Calculated properties

SrKBr3 (P4/mbm) by PBE -> G_VRH 6.97 GPa, VRH Young's modulus 18.42 GPa, C11 22.20 GPa, C12 17.14 GPa, C13 7.79 GPa
TiWCo4 (F-43m) by PBE -> mean density of states in a window of roughly ±0.2 eV centred on EF 1.596 states/eV per atom, spin polarization near the Fermi level -15.72 %, largest on-site spin moment 0.413 μ_B
W2F5 (P4/mmm) by r2SCAN (remark: doubtful: it includes the strain energy of another functional's geometry) -> formation energy per atom -1.45 eV/atom
Zn3SeTe2 (C2221) by MACE-MPA-0 (machine-learned potential) -> volume 27.6 Å³/atom
fcc Au by PET-OMat-S (machine-learned potential) -> volume 17.9 Å³/atom; vs expt.: volume 16.88 Å³/atom (293 K, diffraction)
B2 YZn (Pm-3m) by SevenNet-0 (machine-learned potential) -> volume 23.0 Å³/atom; vs expt.: volume 22.56 Å³/atom (diffraction)
RbNiMo2O8 (P-3m1) by PBE+U -> calculated k-mesh bandgap (can be wider than the actual bandgap, values under 0.1 eV given as 0) 0.00 eV
rock-salt MgS (Fm-3m), at 10 GPa by PET-OMAD-S (machine-learned potential) (remark: without LO-TO splitting) -> highest Γ-point phonon frequency 329 cm⁻¹; vs expt.: MgS (Fm-3m) at ambient pressure: highest zone-centre phonon 240 cm⁻¹ (infrared spectroscopy)
Mo2SSeTe2 (P3m1), +0.75% biaxial strain in the (0001) plane by SevenNet-0+D3(BJ) (machine-learned potential) -> volume 21.7 Å³/atom
TiSrO3 (Amm2), +1.6% uniaxial strain along [100], other dimensions held by HSE06 -> calculated electronic band gap 3.37 eV; vs expt.: unstrained TiSrO3 (perovskite, Pm-3m): band gap 3.3 eV
BeLiP (P4/nmm), +1.5% biaxial strain in the (001) plane, other dimensions held by PBE -> static relative permittivity 16.5
Li9P2N (R-3m), -1.5% biaxial strain in the (10-10) plane by PBEsol -> softest optical mode frequency at q = 0 (negative if unstable) -101.5 cm⁻¹, mean clamped-ion dielectric constant 5.741, isotropically averaged refractive index n(λ → ∞) 2.396